Relaxed structures from a DFT study of Cr on Al's site in Y3Al5O12 (Ia-3d)

They can include metastable forms and reference structures, such as a clean host or a free molecule. Learned potentials proposed many of the starting structures, and made any amorphous part.

A periodic cell (Al19CrO48Y12, charge +3), relaxed in HSE06:
80
Lattice="6.0052 6.0052 -6.0052 6.0052 6.0052 6.0052 6.0052 -6.0052 -6.0052" pbc="T T T"
O 11.604 0.313 -10.308
Al 10.452 -0.097 -8.937
O 13.186 2.347 -8.673
O 9.404 1.204 -8.419
Al 12.003 2.976 -7.499
O 8.379 3.369 -7.243
O 7.784 -0.331 -6.609
O 6.503 -4.253 -6.374
O 11.399 1.778 -6.358
O 12.624 4.2 -6.377
Al 8.984 -1.486 -6.013
Y 9.021 1.508 -6.015
Al 9.023 4.485 -6.043
Y 14.906 4.476 -6.007
Al 12.017 5.999 -6.007
O 6.569 1.847 -5.651
O 7.748 5.665 -5.502
O 10.213 -0.368 -5.404
O 13.826 6.367 -5.417
O 8.377 -2.634 -4.802
O 14.395 2.62 -4.792
O 9.595 3.381 -4.801
Y 6.036 -2.801 -4.461
Y 11.999 3.002 -4.515
Al 6.04 2.979 -4.436
O 6.37 -0.572 -4.215
O 12.365 0.582 -4.207
O 11.664 5.397 -4.221
O 8.631 1.21 -3.623
O 15.338 4.756 -3.607
O 9.373 7.215 -3.615
O 4.793 2.407 -3.352
O 13.231 8.391 -3.382
O 7.24 3.633 -3.349
Y 10.461 -0.022 -3.116
Al 3.027 -3.009 -3.009
Y 4.506 0.027 -2.985
Al 7.5 0.016 -2.982
Al 9.01 3 -3.003
Al 14.996 2.993 -2.988
Al 10.521 6.003 -3.021
Y 13.508 6 -3.013
Al 9.011 9.005 -3.003
Y 7.554 5.986 -2.914
O 4.809 -2.37 -2.626
O 10.779 2.363 -2.643
O 13.203 3.592 -2.623
O 8.628 -1.218 -2.395
O 2.621 1.218 -2.361
O 9.398 4.794 -2.389
O 6.364 0.611 -1.779
O 5.653 5.4 -1.786
O 11.645 6.631 -1.803
Y 12.02 8.9 -1.563
Y 6.029 2.996 -1.482
Al 11.941 3.067 -1.547
O 8.431 2.627 -1.2
O 3.608 3.376 -1.199
O 9.635 8.661 -1.195
O 4.213 -0.36 -0.589
O 10.29 0.356 -0.589
O 7.804 6.372 -0.612
O 11.421 4.234 -0.366
Cr 12.06 0.081 -0.148
Y 3.126 1.532 0.031
Al 9.015 1.519 0.028
Y 9.01 4.507 0.012
Al 6.01 6.001 0
Al 12 6.037 -0.009
Al 9.022 7.499 0.006
O 5.406 1.791 0.375
O 6.626 4.219 0.359
O 11.437 10.336 0.478
O 10.228 6.367 0.609
O 9.694 2.617 1.224
Al 6.02 3.016 1.491
O 8.653 4.787 2.393
O 4.81 3.619 2.64
Al 7.555 6.033 2.937
O 6.39 5.456 4.242
